Simulation summary

Q: What does PBEsol give for Cd₂AgCe [Pm-3m, #221]?
A: The mass density is 8.798 g/cc, the average nearest-neighbour interatomic distance is 2.928 Å and the lattice parameter a is 7.094 Å.

Task: estimate the PBEsol result for InPd₂Zn [P4/mmm, #123].
Answer: V/N 15 Å^3/atom

Q: What does HSE06 give for Ni₂MnCo₃Fe₂ [Cmmm, #65] (remark: not the ground state)?
A: The density of states within about 0.2 eV of the Fermi energy is 0.325 states/eV per atom, the spin polarization near the Fermi level is -36.81 % and the largest atomic spin magnetic moment is 3.650 μ_B.

Task: estimate the BEEF-vdW result for AgFe2GaTe4 [P1] (remark: not the ground state).
Answer: density of states within about 0.4 eV of the Fermi energy 0.853 states/eV per atom, spin polarization near the Fermi level -47.05 % and largest atomic spin magnetic moment 2.876 μ_B

Q: What does r²SCAN give for LiLuNiPb [F-43m] (+1% biaxial strain in the (001) plane)?
A: The V/N is 17 Å^3/atom.

Task: estimate the LDA result for ZrK₃NaSe₂S₂ [Cmm2, #35].
Answer: V/N 48 Å^3/atom

Q: What does PBEsol give for Cu₈CoTi₇ [Pmm2, #25] (-3% [001] uniaxial strain)?
A: The density of states within about 0.4 eV of the Fermi energy is 0.692 states/eV per atom, the energy relative to the unstrained structure is 4.304 meV atom⁻¹ and the σ_uniaxial (tensile > 0) is -3.286 GPa.

Q: What does PBEsol give for Mo₃C [Pnma, #62]?
A: The formation energy is 0.0 eV per atom.

Task: estimate the HSE06 result for OsBaGeO₆ [P312, #149].
Answer: calculated minimum direct band gap 1.574 eV

Q: What does PET-OMat-S (machine-learned potential) give for gallium niobate [Pnc2, #30]?
A: The V/N is 11 Å^3/atom.
Measurements on GaNbO4 (C2) find a volume of 12.59 Å³/atom (diffraction).

Q: What does rVV10 give for indium monoselenide [C2/m, #12] (-0.5% isotropic strain within the (100) plane) (remark: doubtful: it relaxed to a cell whose proportions differ from the given one's by over 8%)?
A: The reciprocal of the direction-averaged inverse hole effective mass is 0.247 m0, the energy relative to the unstrained structure is 0.227 meV atom⁻¹ and the avg. in-plane stress (+ = tension) is -0.263 GPa.
When unstrained InSe (gamma-rhombohedral, R3m) is measured, the hole mass is 0.17 m_e (along c, quoted measured value from earlier work).

Q: What does GAM give for radium oxide [Fm-3m, #225]?
A: The calculated band gap is 2.2 eV.

Task: estimate the LDA result for RhPtAgAl [F-43m] (at 5 GPa).
Answer: density of states within about 0.2 eV of the Fermi energy 0.596 states/eV per atom and average electron speed at the Fermi level 4.338 10⁵ m/s

Q: What does PBEsol+DMFT give for technetium hexafluoride [R-3, #148]?
A: The maximum long-time d-shell magnetic moment in the paramagnetic phase is 0.872 μ_B and the max. instantaneous d moment is 1.649 μ_B.

Task: estimate the SevenNet-l3i5 (machine-learned potential) result for GePbC [P-3m1, #164] (remark: doubtful: it includes the strain energy of another functional's geometry).
Answer: formation energy 0.8 eV per atom

Q: What does BEEF-vdW give for C10H4Cl5NO2S [P-1] (-3% uniaxial strain along [001])?
A: The V/N is 17 Å^3/atom.
When unstrained C10H4Cl5NO2S (P-1) is measured, the volume is 15.86 Å³/atom (294 K, diffraction).

Q: What does HSE06 give for La2Pd2O7 [Fd-3m]?
A: The conduction-band effective mass is 0.83 m0.

Task: estimate the PBEsol result for SnIn₂Co₂Sb [R3m, #160].
Answer: formation energy 0.0 eV per atom

Q: What does PBEsol give for Pt₃PdZr₄Ge₄ [Pm, #6]?
A: The V/N is 17 Å^3/atom.

Q: What does PBEsol give for PtLuSi [I4₁md, #109]?
A: The V/N is 19 Å^3/atom.

Q: What does PBEsol give for magnesium antimonate [C2/m, #12]?
A: The median optical transition energy is 8.051 eV.

Q: What does SevenNet-0 (machine-learned potential) give for Sn₃Pd [Cmce, #64]?
A: The V/N is 24 Å^3/atom.
As measured, it has a volume of 22.60 Å³/atom (diffraction).

Task: estimate the rMS-RPBEl result for PdNi2 [P-3m1] (-0.75% biaxial strain in the (0001) plane).
Answer: net spin moment 0.6 μ_B/atom

Q: What does HSE06 give for barium hexafluorostannate [Fm-3m, #225] (+1.6% isotropic strain within the (111) plane)?
A: The calculated band gap is 8.1 eV.